DFT results

| crystal | space group | case | method | remark | result | experimental value |
|---|---|---|---|---|---|---|
| GaAlBN3 | P3m1, No. 156 | - | PET-MAD-S 1.6 (machine-learned potential) | - | B0 230 GPa | - |
| CoNi7Si3Ge | Pm, No. 6 | +2.4% strain applied along the [001] axis | PET-OMat-S (machine-learned potential) | - | E_strain 3.801 meV/atom; uniaxial stress (+ tensile, − compressive) 4.395 GPa | - |
| ScTaO4 | P21 | +1% uniaxial strain along [100], other dimensions held | GGA-PBE | doubtful | effective mass of electrons 2.75 m₀ | - |
| ordered AlTe0.5Se0.5 | R3m, No. 160 | - | LDA | - | harmonic average of the effective mass of holes over crystal directions 0.306 m₀; G_VRH 16.78 GPa; isotropic Young's modulus in the Voigt–Reuss–Hill (VRH) scheme 42.16 GPa; C11 86.94 GPa; C12 22.45 GPa | - |
| ordered MoS0.5Se1.5 | P-3m1, No. 164 | biaxially strained by -0.75% in the (0001) plane | GFN1-xTB (tight binding) | doubtful: it relaxed to a cell whose proportions differ from the given one's by over 8% | effective mass of electrons 1.10 m₀ | - |
| ordered Ga0.25Al0.75N | P3m1, No. 156 | biaxially strained by -1.5% in the (0001) plane | GGA-PBEsol | - | calculated energy band gap 3.34 eV | Ga0.25Al0.75N (alloy, P63mc): band gap = 5.2 eV (film, doped, 295 K, photoluminescence) |
| ordered Sn0.75Si0.25O2 | P2/m, No. 10 | - | GGA-PBE | - | a-axis length 4.654 angstrom; unit-cell edge length b 3.124 angstrom; unit-cell edge length c 9.407 angstrom; density ρ 6.221 g/cc; average distance from each atom to its closest neighbor 1.957 angstrom; cell angle beta (conventional cell) 91.14 degrees | - |
| ε-InSe | P-6m2 | -2.4% biaxial strain in the (0001) plane | PBE+D3(BJ) | - | out-of-plane strain ε⊥ for the (0001) orientation 1.764 % | - |
| Li2SnMoO6 | R-3, No. 148 | - | TPSS | - | harmonic average of the effective mass of holes over crystal directions 1.781 m₀ | - |
| ringwoodite (Mg2SiO4) | - | -2.4% strain applied along the [110] axis | PBEsol+D3(BJ) | - | harmonic average of the effective mass of holes over crystal directions 1.874 m₀; E_strain 5.495 meV/atom; uniaxial stress (+ tensile, − compressive) -7.759 GPa | - |
| LuSBr | Pmmn | - | r²SCAN | doubtful: it includes the strain energy of another functional's geometry | formation energy from the elements -2.31 eV atom⁻¹ | - |
| CdCl2 | R-3m, No. 166 | - | LDA | - | calculated direct gap Eg,dir 3.527 eV | band gap = 6.4 eV (single crystal, near-normal-incidence reflectance) |
| W2MoCrC4 | Pmm2, No. 25 | biaxially strained by -1.5% in the (001) plane | GGA-PBEsol | - | DOS within ~0.2 eV of EF 0.213 states/eV per atom; E_strain 12.07 meV/atom; mean in-plane stress (negative in compression) -13.33 GPa | - |
| RuRh | C2, No. 5 | under an applied pressure of 12 GPa | PET-OMAD-S (machine-learned potential) | - | cell volume per atom 12.9 Å³/atom | - |
| InSbSeTe2 | - | two-dimensional crystal | LDA (VWN) | - | calculated direct gap Eg,dir 0.590 eV | - |
| Mn5NiSnGe | Amm2, No. 38 | -1.5% strain applied along the [001] axis | LDA | - | DOS within ~0.2 eV of EF 0.945 states/eV per atom; spin polarization P close to the Fermi level 21.19 %; maximum atom-resolved spin moment 1.803 Bohr magnetons | - |